- AgCrSe2 [R3m], spins alternating (10-10) planes: HSE03 highest spin moment of any atom 3.050 μ_B; vs experimental value: AgCrSe2 (layered R3m, ordered Ag): ordered moment 2.58 μB (for Cr, 1.5 K, neutron powder diffraction)
- cubic lithium vanadium niobium oxide Li2VNbO6 [Fm-3m, cubic]: r2SCAN meta-GGA (remark: doubtful) mh* (harmonic average over directions) 1.569 mₑ